{"compound": "ordered LiCl0.75Br0.25", "space_group": "R-3m, #166", "method": "DFT-PBE", "min. optical phonon freq. at Γ (imag. as negative) [cm-1]": 57.89, "ε_∞ (isotropic average)": 3.083, "orientationally averaged refractive index in the long-wavelength limit": 1.756, "birefringence Δn (n_e − n_o)": -0.009}
{"compound": "MgNb2O6 (1 0 0)", "space_group": "P-421m, #113", "system": "4.8 Å thick", "method": "SevenNet-l3i5 (machine-learned potential)", "γ_surf [J/m²]": 0.7}
{"compound": "FeC2N2Te2", "space_group": "C2/m, #12", "system": "isolated sheet, 2 layers thick", "method": "DFT-HSE06", "remark": "doubtful", "computed band gap [eV]": 2.2}
{"compound": "Co (1 1 1)", "space_group": "Fm-3m, #225", "system": "18.0 Å thick", "method": "DFT-PBEsol", "⟨d_NN⟩ [Å]": 2.433, "slab thickness d between the centres of the outermost atoms [Å]": 15.99, "min. internuclear distance [Å]": 2.411}
{"compound": "Pt3Au2Cu (1 0 0)", "space_group": "C2/m, #12", "system": "4.2 Å thick", "method": "MACE-MPA-0 (machine-learned potential)", "γ_surf [J/m²]": 1.5}
{"compound": "Pt3PdBi3Sb5", "space_group": "P1, #1", "method": "MACE-MPA-0 (machine-learned potential)", "VRH shear modulus G [GPa]": 34.35, "polycrystalline Young's modulus (Hill) [GPa]": 91.12, "highest Gamma-point phonon wavenumber of the calculated cell [cm-1]": 169.8, "mixing energy relative to Pt3PdBi8 and Pt3PdSb8 in the R-3 structure [meV atom⁻¹]": 6.683, "Poisson's ratio (Voigt–Reuss–Hill average)": 0.327, "longitudinal acoustic velocity (polycrystalline average) [km/s]": 3.514}
{"compound": "Zn2PBr", "space_group": "P3m1, #156", "method": "PET-MAD-S 1.6+D3(BJ) (machine-learned potential)", "V/N [Å3/atom]": 23}
{"compound": "In6Te3Se2S", "system": "isolated sheet", "method": "HSE06@PBE", "remark": "doubtful", "electron affinity χ [eV]": 4.0}
{"compound": "ScSbSeTe2", "space_group": "R3m, #160", "system": "isolated sheet, 1-layer", "method": "DFT-PBE", "computed band gap [eV]": 0.9}
{"compound": "Hf3SiO8", "space_group": "Immm", "method": "DFT-PBEsol", "V/N [Å3/atom]": 11}
{"compound": "SrCaTi2O6", "space_group": "I-42m, #121", "system": "substitutional Pb impurity at the Sr site, 1 in every 4 substituted", "method": "PET-MAD-S 1.6 (machine-learned potential)", "substitutional energy [eV]": 4.7}
{"compound": "ordered PdSe0.5Te0.5 (11-20)", "space_group": "P-6m2, #187", "system": "4.1 Å thick", "method": "DFT-PBE", "γ_surf [J/m²]": 0.4}
{"compound": "H5As3O10", "space_group": "P-1, #2", "system": "isolated sheet, 1-layer", "method": "rev-vdW-DF2", "effective mass of electrons [m_0]": 0.71}
{"compound": "SnGe2SeTe2", "space_group": "P3m1", "system": "(11-20) surface, 6.3 Å film", "method": "DFT-PBEsol", "⟨d_NN⟩ [Å]": 2.652, "slab thickness d between the centres of the outermost atoms [Å]": 4.164, "min. internuclear distance [Å]": 2.562}
{"compound": "m-HfO2 (0 1 0)", "system": "5.2 Å thick", "method": "DFT-PBEsol", "remark": "doubtful: the cell's symmetry or starting geometry may have kept it from a lower structure", "electron affinity χ [eV]": 1.8, "observed": "HfO2 (phase not stated): electron affinity = 2.7 eV"}
{"compound": "GeBi2S2Te2", "system": "substitutional As impurity at the S site (6-fold site) in a sheet, 1 in every 8 substituted", "method": "DFT-PBE", "remark": "doubtful", "work function φ [eV]": 5.5}
{"compound": "Cu2AgTaS2Te2", "space_group": "P2, #3", "method": "PBE0", "computed band gap [eV]": 2.8}
{"compound": "CsPbBrCl2", "space_group": "Pmn21, #31", "method": "DFT (LDA)", "harmonic average of the effective mass of holes over crystal directions [m_0]": 1.356, "mixing energy relative to CsPbBr3 and CsPbCl3 in the Pnma structure [meV atom⁻¹]": 3.779}
{"compound": "Li2AlGaTe4", "space_group": "I-4", "method": "DFT-PBEsol", "longitudinal acoustic velocity (polycrystalline average) [km/s]": 3.247, "polycrystalline transverse sound velocity [km/s]": 1.679, "Debye temperature Θ_D from the average sound velocity [K]": 181.2}
{"compound": "Mo2TeSSe2", "system": "isolated sheet", "method": "DFT (LDA)", "computed band gap [eV]": 1.4}
{"compound": "In3GaSe4", "space_group": "Pm", "system": "sheet, 1 layer", "method": "revPBE+D3(BJ)", "remark": "doubtful", "valence band maximum below the vacuum level [eV]": 6.0}
{"compound": "ScAlO3 (11-20)", "space_group": "R-3, #148", "system": "7.5 Å thick", "method": "DFT (LDA)", "computed band gap [eV]": 3.4}
{"compound": "In6AsSb5", "space_group": "P3m1", "method": "DFT-PBEsol", "VRH shear modulus G [GPa]": 20.79, "polycrystalline Young's modulus (Hill) [GPa]": 53.91, "elastic tensor component C11 [GPa]": 75.90, "elastic tensor component C12 [GPa]": 30.56, "elastic tensor component C13 [GPa]": 25.80}
{"compound": "YInAl2O6", "space_group": "R3", "method": "RPBE", "harmonic average of the effective mass of holes over crystal directions [m_0]": 1.670}
{"compound": "Cd3HgS2Se2", "space_group": "Cm, #8", "method": "PBE+D3", "harmonic average of the effective mass of holes over crystal directions [m_0]": 0.165}
{"compound": "wurtzite GaSb (10-10)", "system": "3.7 Å thick", "method": "HSE06@PBE", "electron affinity χ [eV]": 3.4, "observed": "GaSb (cubic, F-43m): electron affinity = 4.06 eV (300 K)"}
{"compound": "ordered Si0.5Ge0.5O2 (1 1 0)", "space_group": "C2221, #20", "system": "10.0 Å thick", "method": "DFT-PBE", "remark": "doubtful: the cells may differ in a second way, such as a distortion that only some of them made, so their differences needn't come from the stated change", "valence band maximum below the vacuum level [eV]": 8.0}
{"compound": "AgCoAlO3", "space_group": "Imm2, #44", "method": "PBE+rVV10L", "remark": "not the ground state", "net magnetic moment μ [μ_B/atom]": 0.5}
{"compound": "FeCoNi", "space_group": "P3m1", "system": "(11-20) surface, 3.7 Å film", "method": "EAM (force field)", "γ_surf [J/m²]": 2.1}
{"compound": "MoCrSi2 (0 0 1)", "space_group": "P21, #4", "system": "14.1 Å thick", "method": "DFT-PBEsol", "work function φ [eV]": 4.2}
{"compound": "ordered In0.75Al0.25As", "space_group": "Cm, #8", "method": "HSE06@PBE", "computed band gap [eV]": 1.0}
{"compound": "hexagonal CsCdBr3", "method": "PET-MAD-S 1.6 (machine-learned potential)", "V/N [Å3/atom]": 35, "observed": "CsCdBr3 (P63mc): volume = 34.87 Å³/atom (293 K, diffraction)"}